Calculated properties

Compound	Symmetry	Case	Method	Average volume per atom [A^3/atom]	experiment
Cu2PbPAs	P4mm	at 2 GPa	PET-OMat-S (machine-learned potential)	20.5	-
intermetallic HfTa₂W₂Cr	C2/m	-	r2SCAN	17.1	-
lithium calcium orthosilicate	I-42m	under 10 GPa pressure	rigid-ion Morse (force field)	9.7	Li2CaSiO4 (I-42m) at ambient pressure: volume 10.33 Å³/atom (diffraction)
Al5GaWO12	P1	-	SevenNet-l3i5 (machine-learned potential)	9.5	-
wurtzite AlN	P63mc	-1% uniaxial strain along [0001]	PBE+D2	10.5	unstrained AlN (P63mc): volume 10.43 Å³/atom (diffraction)
AuI	P42/ncm	+3% biaxial strain in the (001) plane	PET-OMat-S+D3(BJ) (machine-learned potential)	32.1	unstrained AuI (P42/ncm): volume 32.48 Å³/atom (diffraction)
SrO	P63/mmc	started as P63/mmc	PBEsol	19.9	SrO (Fm-3m): volume 17.19 Å³/atom (298 K, diffraction)
copper cadmium tin oxide Cu₂CdSnO₄	I4mm	-	PBEsol	12.3	-
lead zinc selenide PbZn₄Se₅	I4/mmm	under 3 GPa pressure	PET-OMat-S (machine-learned potential)	20.9	-
cubic Cs3Sb	Fm-3m	-2% uniaxial strain along [110]	PBE	50.4	-
cobalt palladium nickel silicide CoPd₃Ni₂Si₃	I-4m2	-	PBEsol	14.0	-
hafnium zirconium niobium nitride Hf₂Zr₃NbN₆	P3m1	-	PBE	11.7	-
C3 Ge2	R3m	biaxially strained by -1.5% in the (0001) plane	r2SCAN+rVV10	10.8	-
intermetallic Hf₂MnCo	P4/mmm	P4/mmm ordering, 67% unlike pairs	PBEsol	14.9	-
lead bismuth telluride PbBi₂Te₄	I-4m2	under 3 GPa pressure	PET-OMAD-S+D3(BJ) (machine-learned potential)	31.4	-
α-manganous sulfate	-	non-spin-polarized	AM05	9.6	MnSO4 (Cmcm): volume 12.09 Å³/atom (diffraction)
ordered Zr₀.₅Ti₀.₅Ir₂	F-43m	-	PBE	16.5	-
indium gallium aluminum phosphide In₂Ga₃AlP₆	Cm	biaxially strained by -0.8% in the (100) plane	PET-MAD-S 1.6 (machine-learned potential)	21.8	-
α-sodium aluminum dioxide	-	biaxially strained by +2.4% in the (0001) plane	PBE	10.2	-
niobium molybdenum nitride NbMo₂N₃	P-6m2	biaxially strained by -0.5% in the (10-10) plane	PET-OMat-S (machine-learned potential)	10.3	-
ordered Ge₀.₂₅Si₀.₇₅	Cm	biaxially strained by -2% in the (001) plane	GFN1-xTB (tight binding)	21.9	-
magnesium zinc oxide MgZn₂O₃	P3m1	P3m1 ordering, 33% unlike pairs	PBE+D3	12.1	-
cobalt iridium silicide CoIr₂Si₆	P-3m1	under uniaxial strain of +2% in the [1-100] direction	optB86b-vdW	14.7	-
manganous oxide	R-3m	under uniaxial strain of +2% in the [11-20] direction	PBEsol	10.5	unstrained MnO (Fm-3m): volume 10.97 Å³/atom (diffraction)